compound & functional & magnetic moment [μB/atom] & measured \\
\hline
L21 FeCo$_2$Si & DFT-r2SCAN & 1.5 & saturation moment per atom = 1.492 μB (L2_1 Heusler, 5 K, SQUID magnetometry) \\